crystal & space group & system & theory & result & experiment \\
\hline
AlIn$_5$As$_4$P$_2$ & Pmm2, orthorhombic & silicon-on-indium substitution (SiIn) (site 2 of 3), 1 in 10 & r²SCAN+rVV10 & calculated widest gap in the density of states around E$_F$ 0.432 eV; calculated energy gap between occupied and unoccupied states 0.000 eV & - \\
rutile (TiO$_2$) & - & palladium-on-titanium substitution (PdTi), 12.5% Pd & GGA-PBEsol & calculated widest gap in the density of states around E$_F$ 0.630 eV; calculated energy gap between occupied and unoccupied states 0.630 eV & undoped TiO2 (rutile, P42/mnm): band gap = 3.03 eV \\
ordered Sn$_{0.125}$Ge$_{0.875}$Se & Cm, monoclinic & chlorine-on-selenium substitution (ClSe) (site 6 of 6), 1 in 16 & rVV10 & calculated widest gap in the density of states around E$_F$ 0.728 eV; calculated energy gap between occupied and unoccupied states 0.000 eV & - \\
rutile HfO2 & P42/mnm & N substituting for O, 6.25% N & HSE06@PBE & calculated widest gap in the density of states around E$_F$ 2.720 eV; calculated energy gap between occupied and unoccupied states 2.376 eV; total magnetization of the cell 1 Bohr magnetons; largest on-site spin moment 0.259 Bohr magnetons & HfO2 (phase not stated): band gap = 5.6 eV (approximate, gate dielectric) \\